Q: What does SCAN+rVV10 give for a (110) slab of TaMo₃ (Fm-3m) (13.4 Å film) (remark: doubtful: it includes the strain energy of another functional's geometry)?
A: The surface energy is 3.25 J/m².

Task: estimate the PET-OMat-S (machine-learned potential) result for a neutral Vac(Al) center (site 4 of 4) in GaAl₄B₃N₈ (Cm) (32-atom cell, from the pure elements).
Answer: defect formation energy 8.28 eV

Q: What does DFT (LDA) give for NiZnGa (P4₂/mmc) (remark: doubtful: it includes the strain energy of another functional's geometry)?
A: The energy of formation is -0.29 eV per atom.

Task: estimate the DFT-HSE06 result for a sheet of ZrSe2I2.
Answer: calculated widest gap near the Fermi level 2.184 eV and calculated gap between filled and empty levels 2.184 eV

Task: estimate the DFT-HSE06 result for Cd₂MnNbO₆ (C2) (remark: not the ground state).
Answer: bulk modulus 155 GPa

Task: estimate the DFT-HSE06 result for a Li(Ga) center (site 2 of 3) in Ba₂PtPd₃Ga₄ (C222) (1 in 12).
Answer: density of states within about 0.4 eV of the Fermi level 0.420 states/eV per atom

Q: What does DFT-PBEsol give for a Sr(Y) center in beta-Y₂Si₂O₇ (1 in 6)?
A: The net spin moment of the cell is 0.986 μB and the largest spin moment on one atom is 0.151 μB.

Q: What does vdW-DF-cx give for Sc₄SbS₂ (Cmcm)?
A: The density of states within about 0.4 eV of the Fermi level is 0.603 states/eV per atom.

Task: estimate the DFT-PBEsol result for ordered Cd₀.₈Zn₀.₂S₀.₂Te₀.₈ (R3m) (remark: without LO-TO splitting).
Answer: top optical phonon 268 cm⁻¹

Q: What does DFT-r2SCAN give for a (001) slab of MgLa₃Al (Cmcm) (5.4 Å film)?
A: The surface energy is 0.78 J/m².

Task: estimate the HSEsol result for a (010) slab of Hg₂InSe (C2/m) (10.2 Å film).
Answer: calculated band gap 0.24 eV

Q: What does WC give for VNi (P4/nmm)?
A: The density of states within about 0.2 eV of the Fermi level is 0.850 states/eV per atom and the mean Fermi velocity is 2.841 10⁵ m/s.

Task: estimate the HSE03 result for ordered Hf₀.₅Zr₁.₅N (Amm2).
Answer: density of states within about 0.4 eV of the Fermi level 0.380 states/eV per atom

Task: estimate the DFT-PBEsol result for La2BiSn3O6Br3 (Cm).
Answer: volume 19.1 Å³ per atom

Q: What does PET-MAD-S 1.6 (machine-learned potential) give for a (110) slab of Sc₄GeTe₄ (C2/m) (3.8 Å film)?
A: The surface energy is 0.64 J/m².

Q: What does LDA+U give for Lu substituting for Ir in IrO2 (P42/mnm) (1 in 8)?
A: The density of states within about 0.4 eV of the Fermi level is 0.505 states/eV per atom.

Task: estimate the DFT (LDA) result for a (100) slab of YNi₂Al₂ (I4/mmm) (4.0 Å film).
Answer: work function 3.91 eV

Q: What does r2SCAN-L give for B2NP (R3m)?
A: The calculated band gap is 0.54 eV.

Q: What does DFT-PBEsol give for a (100) slab of GeSiC (I-4m2) (10.0 Å film) (remark: doubtful)?
A: The work function is 4.54 eV.

Q: What does DFT-HSE06 give for a (100) slab of layered perovskite Sr₂VO₄ (3.8 Å film)?
A: The ionization potential is 3.03 eV.

Measurements on bulk ScVO4 (I41/amd) find an optical gap of 3.49 eV (77 K, lowest band of the luminescence excitation spectrum).
Q: What does r2SCAN+D3(BJ) give for a (001) slab of scheelite ScVO₄ (5.3 Å film)?
A: The calculated band gap is 3.34 eV.

Task: estimate the DFT-r2SCAN result for Ba₂InSnAs (P2₁/m).
Answer: density 5.059 g/cm³, mean distance to the nearest neighbour 2.886 Å, lattice constant a 8.230 Å, lattice constant b 4.772 Å, lattice constant c 10.18 Å and β of the conventional cell 106.7 °

Q: What does DFT-HSE06 give for a B(Al) center in chalcopyrite AgAlS₂ (I-42d) (1 in 10)?
A: The lattice constant a is 5.708 Å, the lattice constant c is 10.22 Å, the mean distance from the doped site to its 4 nearest neighbours is 1.954 Å and the change in volume per atom is -2.753 %.

Q: What does DFT-HSE06 give for a (101)-oriented film of Ra₂TeH₂ (about 8 Å thick (on the ordered crystal's own axes), with F for the outermost H)?
A: The calculated smallest direct gap is 2.090 eV.

Q: What does optB88-vdW give for a (100) slab of AuSnBi₂ (Pmmn) (5.9 Å film) (remark: doubtful)?
A: The density of states within about 0.2 eV of the Fermi level is 0.541 states/eV per atom.

Q: What does DFT-HSE06 give for Mo₂CoNi₂Si₄ (P-3m1) (remark: doubtful: it includes the strain energy of another functional's geometry)?
A: The energy of formation is -0.05 eV per atom.

Task: estimate the DFT-HSE06 result for a (010) slab of BiAlTe₃ (P2₁/m) (16.6 Å film).
Answer: ionization potential 5.56 eV

Q: What does PBEsol+DMFT give for Co₂PdPt (P-1)?
A: The largest lasting moment of a d shell in the paramagnet is 1.507 μB, the largest instantaneous moment of a d shell is 1.863 μB and the mass enhancement of the quasiparticles is 3.433.

Task: estimate the DFT-PBEsol result for Mn₄Ir₃PtSn₄ (P-43m) (remark: not the ground state).
Answer: net moment 1.11 μB per atom

Q: What does DFT-PBEsol give for a (010) slab of K₂BF₆ (Cm) (10.4 Å film)?
A: The surface energy is 0.11 J/m².

Q: What does r2SCAN+rVV10 give for a Fe(Mn) center in Mn₂IrN (P-6m2) (1 in 18)?
A: The density of states within about 0.4 eV of the Fermi level is 0.999 states/eV per atom.

Q: What does DFT-r2SCAN give for an Au(Rh) center (site 1 of 3) in IrRh₅Pt₄ (P4/mmm) (20% Au)?
A: The lattice constant a is 2.744 Å, the lattice constant c is 19.68 Å, the mean distance from the doped site to its 12 nearest neighbours is 2.857 Å and the change in volume per atom is 2.693 %.